Computed values

| Formula | Symmetry | Case | Theory | Remark | Result | measured |
|---|---|---|---|---|---|---|
| ScLaZnO4 | #107 | - | mBJ | - | electron band mass 1.14 m_e | - |
| MnSbPO5 | #12 | - | DFT-r2SCAN | - | calculated E_g sampled on the k-grid (possibly larger than the full-zone gap, set to 0 when less than 0.1 eV) 3.08 eV | - |
| ZrHfN | #65 | uniaxially strained by +1% along [010] | DFT-PBEsol | without LO-TO splitting | highest phonon wavenumber at q = 0 (without LO–TO splitting) 562 cm⁻¹ | - |
| β-quartz SiO2 | - | ε_biax = -1.5% in the (10-10) plane | DFT-PBEsol | without LO-TO splitting | highest phonon wavenumber at q = 0 (without LO–TO splitting) 1201 cm⁻¹ | unstrained SiO2 (P42/mnm): highest zone-centre phonon = 966.2 cm⁻¹ (Raman) |